Crystal & Space group & System & experiment & Method & Remark & Result \\
\hline
hafnium titanate (HfTiO$_4$) & I-4m2 & - & - & GGA-PBEsol & without LO-TO splitting & highest phonon wavenumber at q = 0 (without LO–TO splitting) 675 1/cm \\
Be$_2$Zn$_2$TeSe$_3$ & C2 & - & - & HSE & - & mean Te–neighbor distance (4 nearest neighbors) 2.511 Å; mean Se–neighbor distance (4 nearest neighbors) 2.367 Å \\
Al2In2AsBi3 & Pmm2 & - & - & r²SCAN & - & average volume per atom 32.6 Å³/atom \\
O1-nickel dioxide & - & +1.5% [1-100] uniaxial strain, lateral dimensions fixed & - & HSE06+D3(BJ) & - & calculated smallest valence-to-conduction band gap at the same k-point 2.502 eV \\
Li2ZnGeS4 & I-42m & - & - & vdW-DF-cx & - & lowest optical phonon frequency at Γ (imaginary shown as negative) 94.15 1/cm \\
CdMgS$_2$ & Pmn2$_1$ & -1.2% uniaxial deformation along [001] & - & r2SCAN-L & - & average volume per atom 23.8 Å³/atom \\
Li$_2$BaGeO$_4$ & I-42m & - & - & GGA-PBEsol & - & lowest optical phonon frequency at Γ (imaginary shown as negative) 132.6 1/cm; ε$_∞$ (isotropic average) 3.457; long-wavelength index of refraction (isotropic average) 1.859; extraordinary minus ordinary refractive index 0.023 \\
Mg$_2$La$_2$Ag$_2$Si$_3$Ge & C2 & - & - & vdW-DF2 & - & average volume per atom 22.6 Å³/atom \\
SrCaFe$_4$Ge$_4$ & Cmmm & - & - & HSE & - & total magnetic moment per atom 1.20 Bohr magnetons per atom \\
NaTi2BiO6 & R3 & - & Na0.5Bi0.5TiO3 (alloy, R3c): refractive index 2.346 (film, at 2066 nm, ellipsometry) & r2SCAN+D3(BJ)-ATM & - & lowest optical phonon frequency at Γ (imaginary shown as negative) 96.64 1/cm; ε$_∞$ (isotropic average) 5.973; long-wavelength index of refraction (isotropic average) 2.444; extraordinary minus ordinary refractive index -0.204 \\
Au$_2$CdSiS$_4$ & Pmn2$_1$ & - & - & HSE & - & calculated bandgap 2.35 eV \\
Y$_2$PdCd & P4/mmm & - & - & GGA-PBEsol & - & elastic Debye temperature θ$_D$ 239.1 K \\